DFT results

As1 V1 [P6_3/mmc]; r2SCAN+rVV10; calculated density 6.47 g/cm3; energy relative to competing phases -81 meV atom⁻¹; atomisation energy per atom 4.67 eV/atom; density of states at the Fermi level 0.31 per eV per atom; vs measured: As1 V1 (Pnma): density = 6.28 g/cm³
B5 Na3 O8 S1 [P2_1/c], (110) facet; r2SCAN; surface energy per unit area 0.55 J/m2
Dy1 Hf4 Ru5 [R-3m]; r2SCAN; calculated density 13.26 g/cm3; energy relative to competing phases 15 meV atom⁻¹; density of states at the Fermi level 0.22 per eV per atom
Bi1 O6 Sr2 Y1 [Pn-3]; r2SCANh; total magnetic moment per atom 0.00 μ_B/atom
TmCuS2 [Pnma]; r2SCAN; elastic shear modulus 36 GPa; E 95 GPa
ZrZn2Sn [P4/mmm], (111) surface; r2SCAN; adsorption energy E_ads of F at the r2SCAN level -1.728 eV
NbWB [Cmcm]; r2SCAN; elastic shear modulus 182 GPa; E 453 GPa
spinel MnV2O4; r2SCAN; volume 10.8 Å^3/atom; vs measured: volume = 11.04 Å³/atom (diffraction)
cubic CdSe [F-43m]; PBEsol; Wulff-averaged surface energy 0.345 J/m2; dominant facet family's share of the equilibrium crystal shape (ECS) area 97 %; flatness of the Wulff polyhedron 1; elongation ratio of the Wulff shape 1; Wulff shape sphericity Ψ 0.91; ΔEf (5 nm particle) -0.492 eV/atom
B3 C16 Hg2 In1 N16 [P3m1]; HSE06+D3; calculated smallest valence-to-conduction band separation at the same k-point 6.11 eV; calculated Eg^SOC 5.97 eV; calculated density 2.29 g/cm3; energy relative to competing phases 708 meV atom⁻¹
N11 Si6 Y3 [P4bm]; r2SCAN, with faces that a learned potential relaxed and DFT didn't; energy of formation of a 5 nm nanocrystal based on surface slabs optimised with an ML potential instead of DFT -1.312 eV/atom
Bi1 C16 Nb8 Ti7 [P-1]; PBEsol; calculated density 7.06 g/cm3; energy relative to competing phases 216 meV atom⁻¹; density of states at the Fermi level 0.32 per eV per atom